Computed values

cubic tripotassium bismuthide, under uniaxial strain of -1% in the [110] direction by rev-vdW-DF2 → volume 40.5 Å³/atom; vs observed: unstrained K3Bi (P63/mmc): volume = 45.17 Å³/atom (diffraction)
trigonal V6PN2 in #149 by GGA-PBE (remark: doubtful: the average over energy may be far from the value at the Fermi level itself, and can even change the other way) → density of states N(E) averaged over approximately EF ± 0.4 eV 0.771 states/eV per atom
orthorhombic tin zinc fluoride (Sn2ZnF6) in #71 by PET-MAD-S 1.6 (machine-learned potential) (remark: doubtful: it includes the strain energy of another functional's geometry) → formation energy per atom -2.37 eV atom⁻¹
trigonal silver copper iodide (AgCuI2) in #156 by LDA → theoretical lowest direct bandgap 1.343 eV
TiSeTe, sheet by GGA-PBE (remark: doubtful) → IP 5.28 eV
monoclinic Ga3InP3As in #8, (001) plane strained biaxially by -3% by LDA → conduction-band effective mass 0.10 m₀
greenockite (cadmium monosulfide), (11-20) plane strained biaxially by -2.4% by GGA-PBEsol (remark: without LO-TO splitting) → highest-frequency Γ mode without LO–TO splitting 303 cm⁻¹; vs observed: CdS (F-43m): highest zone-centre phonon = 246 cm⁻¹ (film, 4.1 nm, 100 K, in situ resonant Raman)
tetragonal thorium platinum silicide (ThPt2Si2) in #129, (001) plane strained biaxially by -1% by GGA-PBEsol → theoretical energy gap 0.00 eV
orthorhombic SnSi2Ge3 in #44, (001) plane strained biaxially by -1.2% by GGA-PBE (remark: doubtful: the gap is so narrow that the bands may be inverted) → conduction-band effective mass 0.12 m₀
tetragonal K3BrI2 in #123 by LDA (VWN) → theoretical energy gap 2.95 eV
tetragonal tungsten silicide, under uniaxial strain of -1% in the [100] direction by WC → density of states N(E) averaged over approximately EF ± 0.2 eV 0.088 states/eV per atom
trigonal SiC (carborundum) in #156, (10-10) plane strained biaxially by -1.5% by r²SCAN → conduction-band effective mass 0.35 m₀; vs observed: unstrained SiC (alpha, wurtzite, P63mc): electron mass = 0.6 m_e (300 K)
tetragonal Zr2GeSiO8 in #82, under uniaxial strain of +1.2% in the [110] direction by HSE06@PBE → theoretical energy gap 5.95 eV
orthorhombic HfFeCoNi intermetallic in #25 by GGA-PBEsol → total magnetic moment per atom 0.90 μ_B/atom
fluorite cadmium difluoride by GW (G₀W₀@PBE) → theoretical lowest direct bandgap 5.930 eV; vs observed: smallest direct gap = 8.7 eV
orthorhombic ordered Sn0.5Si0.5O2 in #65, +5.4% [100]/[001] shear strain by CHGNet 0.3.0 (machine-learned potential) → wavenumber of the lowest-lying optical phonon at the Brillouin zone centre (negative if imaginary) 119.8 cm⁻¹